| formula | space group | case | functional | remark | result | expt. |
|---|---|---|---|---|---|---|
| AlCo2Ta | Fm-3m | - | TASK | - | calculated energy gap 0.00 eV | - |
| Sn2ScLa2 | Immm | - | DFT-PBEsol | - | formation energy from the elements -0.72 eV atom⁻¹ | - |
| CdCs2Br | Cmcm | - | r²SCAN+SOC | - | V/N 52.5 Å³ per atom | - |
| InWHf2 | P4/mmm | - | DFT-PBEsol | - | near-Fermi-level density of states (DOS, window half-width ≈ 0.2 eV) 0.512 states/eV per atom; Fermi velocity averaged over the Fermi surface 4.645 10⁵ m/s; G_H 65.89 GPa; E_VRH 170.9 GPa; C11 226.4 GPa; C12 112.4 GPa | - |
| Mg2SbAsO6 | Cmcm | - | DFT-r2SCAN | - | m_h* (harmonic average over directions) 2.563 m_0; ω_max(Γ) of the simulation cell 964.2 cm-1 | - |
| Bi5AlIn4 | I-4 | - | r²SCAN+D3(BJ)-ATM | doubtful: it includes the strain energy of another functional's geometry | formation energy from the elements -0.04 eV atom⁻¹ | - |
| AlInZr2 | P4/mmm | +1% (100) biaxial strain, out-of-plane dimension fixed | DFT-PBEsol | - | lowest ω_opt(Γ) (< 0 if imaginary) 97.79 cm-1 | - |
| Ga2AlP2Bi | I-4m2 | - | DFT-PBEsol | - | lowest ω_opt(Γ) (< 0 if imaginary) 42.43 cm-1 | - |
| ScAuFr2Br2Cl4 | I4/mmm | - | DFT-PBEsol | - | lowest ω_opt(Γ) (< 0 if imaginary) -27.95 cm-1; average ε_∞ 3.876; polarization-averaged long-wavelength refractive index 1.969; extraordinary minus ordinary refractive index 0.206 | - |
| Al2GaTa | I4/mmm | - | DFT-HSE06 | without LO-TO splitting | ω_max(Γ) 367 cm-1 | - |
| BaSbO3 | R-3 | with the lattice vectors of BaBiO3 | DFT-PBEsol | - | calculated direct band gap 1.654 eV | unstrained BaSbO3 (breathing-distorted cubic perovskite, Fm-3m): smallest direct gap = 2.54 eV (powder, 300 K, diffuse reflectance spectroscopy) |
| Y4RuAg3 | P4/mmm | - | DFT-PBEsol | - | near-Fermi-level density of states (DOS, window half-width ≈ 0.2 eV) 0.747 states/eV per atom; G_H 35.09 GPa; E_VRH 92.49 GPa; C11 134.8 GPa; C12 54.44 GPa; C13 66.84 GPa | - |
| MgO2 | Pa-3 | -1.5% biaxial strain in the (001) plane | optB88-vdW | - | E_strained − E_unstrained 3.206 meV per atom; half-trace of the in-plane stress tensor (compression negative) -4.293 GPa | - |
| TlK2AsCl6 | R3 | - | DFT-r2SCAN | - | lowest ω_opt(Γ) (< 0 if imaginary) 42.93 cm-1 | - |
| CuPt-ordered AlGaAs2 | - | at 1 gigapascals | DFT-PBEsol | - | V/N 22.5 Å³ per atom | - |
| Ni3Pt3Ge2Si | P-62m | - | MACE-MPA-0 (machine-learned potential) | - | C44 53.03 GPa; ν_VRH 0.389; polycrystalline longitudinal elastic wave velocity v_l 4.276 km/s; transverse wave speed c_T in a polycrystalline solid 1.820 km/s; elastic Debye temperature θ_D 256.9 K | - |
| Sr2TiAlO6 | Fm-3m | - | HISS | - | calculated energy gap 0.00 eV | - |
| Ti3HfP2 | I4mm | - | AM05 | - | formation energy from the elements -1.17 eV atom⁻¹ | - |
| 3R graphite (C) | - | at 2 gigapascals | rev-vdW-DF2 | without LO-TO splitting | ω_max(Γ) 1561 cm-1 | C (diamond, Fd-3m) at ambient pressure: highest zone-centre phonon = 1332 cm⁻¹ (single crystal, Raman) |
| CsCdTlCl6 | P312 | +1.5% biaxial strain in the (0001) plane | rev-vdW-DF2 | - | E_strained − E_unstrained 1.325 meV per atom; half-trace of the in-plane stress tensor (compression negative) 0.383 GPa | - |
| La3Ca3AsP2S3 | Cm | - | PET-MAD-S 1.6 (machine-learned potential) | - | formation energy from the elements -2.08 eV atom⁻¹ | - |
| Fe3WSi2 | P4/mmm | - | PET-OMat-S (machine-learned potential) | - | V/N 11.4 Å³ per atom | - |
| Hf2ZrS4Te2 | P3m1 | at 1 GPa | r²SCAN+D3(BJ) | - | near-Fermi-level density of states (DOS, window half-width ≈ 0.2 eV) 0.204 states/eV per atom | - |
| tetragonal rutile SnO2 | - | +2.4% shear deformation between [001] and [110] | DFT-PBEsol | without LO-TO splitting | ω_max(Γ) 733 cm-1 | unstrained SnO2 (P42/mnm): highest zone-centre phonon = 781 cm⁻¹ (Raman) |